In2Hf2O7 (No. 12) by r2SCAN -> V/N 15 Å³/atom
C8H4Cl2N2 (No. 15), at 8 GPa by r2SCAN+D3(BJ) -> V/N 9 Å³/atom [measured: C8H4Cl2N2 (C2/c) at ambient pressure: volume 12.25 Å³/atom (120 K, diffraction)]
Sc8ZrC6 (No. 148), at 1.5 GPa by HSE06 -> V/N 16 Å³/atom
CoPtNi2Al4 (No. 107) by PET-OMat-S (machine-learned potential) -> V/N 13 Å³/atom
Na2CdSiSe4 (No. 121) by WC -> V/N 28 Å³/atom
Cd3Zn (No. 225) by PET-OMAD-S (machine-learned potential) -> V/N 20 Å³/atom
MgLa3Fe (No. 221) by PBEsol -> V/N 29 Å³/atom
CaMg2P2 (No. 139) by r2SCAN -> V/N 21 Å³/atom